First-principles data

* MnRh2Cd4 (P4/mmm): PBEsol θ_D from the mean sound velocity 229.8 K
* UAsS (I4/mmm, no. 139): LDA DOS near E_F (about ±0.2 eV) 1.763 states/eV per atom, DOS spin polarization near E_F 71.56 %, largest local spin magnetic moment μ_spin 1.729 Bohr magnetons; vs observed: UAsS (P4/nmm): ordered moment = 1.24 μB (for U, 4 K, neutron powder diffraction)
* ScTa5 (Cm, no. 8), under 1 GPa: PBEsol DOS near E_F (about ±0.2 eV) 1.099 states/eV per atom
* SrIr2In9 (P6/mmm, no. 191), ε_biax = +2.4% in the (11-20) plane: r2SCAN lattice parameter a 9.053 Å, c-axis length 4.357 Å, calculated density 8.269 g/cc, avg. NN distance r_NN 2.861 Å, shortest Sr nearest-neighbour distance 3.827 Å, largest Sr–ligand distance in the first coordination shell 4.527 Å